Computed values

According to r²SCAN, UCu2P2O10 (C2/m) (remark: doubtful) has a conduction-band effective mass of 3.00 m₀.
According to PBEsol+SOC, Ti2NbZr3Ge4 (Amm2, No. 38) (+1.6% equibiaxial strain in (100), other strain components zero) has a density of states within about 0.2 eV of the Fermi energy of 0.860 states/eV per atom.
According to r2SCAN+rVV10, In3Ir4Fe (P4/mmm, No. 123) (keeping the FeIr4Al3 lattice) has a density of states within about 0.2 eV of the Fermi energy of 0.550 states/eV per atom, a spin polarization near the Fermi level of -50.95 % and a largest on-site spin moment of 3.291 Bohr magnetons.
At the TM level, Cu5Pt4Co3 (P3m1, No. 156) (keeping the Co3Ag4Cu5 lattice) shows a density of states within about 0.4 eV of the Fermi energy of 0.745 states/eV per atom, a spin polarization near the Fermi level of -31.89 % and a largest on-site spin moment of 1.952 Bohr magnetons.
At the MACE-MPA-0 (machine-learned potential) level, Co3Ni (P4/mmm, No. 123) shows an atomic volume of 11 Å^3/atom.
At the SOGGA11 level, BiTiTa2 (Cmcm, No. 63) shows an atomic volume of 20 Å^3/atom.
At the PBEsol level, Sn2InCu4Sb (Pmm2, No. 25) shows a density of states within about 0.2 eV of the Fermi energy of 0.353 states/eV per atom.
At the PBEsol level, AlGaSc2N4 (P4mm, No. 99) shows a ΔHf of -1.4 eV/atom.
According to LDA, NaBrF2 (R-3m, No. 166) has a conduction-band effective mass of 0.75 m₀.
At the AM05 level, Rb3CoH6 (Fm-3m) shows a ΔHf of -0.3 eV/atom.
According to HSE06, LaBa2SbO6 (Fm-3m, No. 225) (keeping the Ba2DySbO6 lattice) has a conduction-band effective mass of 0.52 m₀.
At the LDA level, a 2D slab of SnZrTeS3 (remark: doubtful) shows a WF of 5.9 eV.
At the PET-OMAD-S (machine-learned potential) level, Sn3CdS4 (R-3m, No. 166) shows a ΔHf of -0.5 eV/atom.
According to PBEsol, AlB2-type tantalum diboride (P6/mmm, No. 191) (-1% [0001] uniaxial strain) has an atomic volume of 9 Å^3/atom. Experimentally, unstrained TaB2 (P6/mmm) has a volume of 8.93 Å³/atom (diffraction).
At the PBEsol+DMFT level, B11 TiAu (P4/nmm) shows a largest persistent d-electron local moment in the paramagnet of 0.115 Bohr magnetons, a largest instantaneous d-electron local moment of 1.658 Bohr magnetons and a quasiparticle mass renormalisation of 1.152.
According to evGW@r2SCAN, SiSn (P-3m1, No. 164) (-2% [11-20] uniaxial strain) (remark: doubtful) has a theoretical minimum vertical band gap of 0.845 eV.
According to HSE06, In4CoPd (P4/mmm, No. 123) has an atomic volume of 21 Å^3/atom.
At the r2SCAN+D3(BJ) level, Cu3AsS3Se (Cm, No. 8) shows a theoretical band gap of 0.0 eV.
At the MACE-MPA-0 (machine-learned potential) level, BiGd4SbS4 (P4/mmm, No. 123) shows a ΔHf of -1.3 eV/atom.
According to LDA, FeCo2PtN (P4/mmm) (at 12 GPa) has a density of states within about 0.2 eV of the Fermi energy of 0.993 states/eV per atom, a spin polarization near the Fermi level of -39.62 % and a largest on-site spin moment of 2.341 Bohr magnetons.
According to HSE06+D3(BJ), W3NbS2Se6 (P-6m2, No. 187) has a density of states within about 0.4 eV of the Fermi energy of 0.147 states/eV per atom.
According to RS-DDH, MnC18N5H16O4 (P-1, No. 2) (+4.5% [001] uniaxial strain) has a magnetic moment per atom of 0.1 μB/atom.
At the TPSS level, Al2Ga3As5 (I-4m2, No. 119) (+1.5% [100] uniaxial strain) shows a harmonic mean of the directional hole effective masses of 0.147 m₀, an energy difference ΔE with respect to the unstrained lattice of 1.677 meV atom⁻¹ and a uniaxial normal stress (compression negative) of 1.564 GPa.
At the PBEsol level, B3NP2 (P3m1, No. 156) (remark: without LO-TO splitting) shows a highest optical phonon frequency at Γ of 979 cm-1.
At the PET-OMat-S (machine-learned potential) level, GaCo4U (F-43m, No. 216) shows a longitudinal sound velocity vl (polycrystalline) of 4.620 km s⁻¹, an isotropic aggregate VS of 2.069 km s⁻¹ and a Debye temperature ΘD from the average sound velocity of 293.7 K.
At the HSE06+D3 level, C6H18SSi2 (C2/c, No. 15) (under 8 GPa pressure) shows a maximum distance from H to its first-shell neighbors of 1.086 Å and a change in cell volume of -28.40 %.
According to PET-OMat-S (machine-learned potential), Ni7Ag (Fmm2) has a K0 of 182 GPa.
At the rev-vdW-DF2 level, MoWAs2Br2 (P3m1, No. 156) (-1% (0001) biaxial strain) shows an atomic volume of 20 Å^3/atom.
According to optB88-vdW, COTe (R3m, No. 160) (-1% [11-20] uniaxial strain) (remark: doubtful) has a conduction-band effective mass of 1.01 m₀.
According to r2SCAN+rVV10, GeAs2Te4 (R-3m, No. 166) (-1% (0001) biaxial strain) has an out-of-plane strain ε⊥ for the (0001) orientation of 1.121 %.
At the PBEsol level, CoTa (P4/mmm, No. 123) shows a K0 of 244 GPa.
At the DD-r2SCANH level, β-oxygen shows a theoretical band gap of 10.4 eV.